NbV3Rh4In2 (Amm2); HSE; ΔEf -0.52 eV/atom
Cs4Mg2Cd2Sb3As (Fmm2); GGA-PBEsol; VRH shear modulus G 12.33 GPa; polycrystalline Young's modulus (Hill) 30.51 GPa; Γ-point frequency of the computational cell's topmost phonon branch 234.1 cm-1; ΔH_mix relative to Cs2MgCdAs2 (P-4m2) and Cs2MgCdSb2 (P-4m2) 6.950 meV/atom; νH 0.238; longitudinal sound speed in the polycrystalline material 2.663 km s⁻¹
orthorhombic CuGeO3; r2SCAN+D3(BJ) (remark: not the ground state); lattice parameter a 8.248 angstrom; cell parameter along the b axis 2.937 angstrom; cell length c 4.845 angstrom; vs experimental value: a = 4.796, b = 8.466, c = 2.94 Å (orthorhombic, paramagnetic undimerized, 295 K, Pbmm setting, X-ray and neutron powder diffraction, on the paper's own axes)
SrPd2InSn, (100) film, about 9 Å thick (on the ordered crystal's own axes); GGA-PBEsol; lattice parameter a 4.606 angstrom; cell parameter along the b axis 10.74 angstrom; mean nearest-neighbour (NN) spacing 2.739 angstrom; separation of the outermost nuclei along the surface normal 7.754 angstrom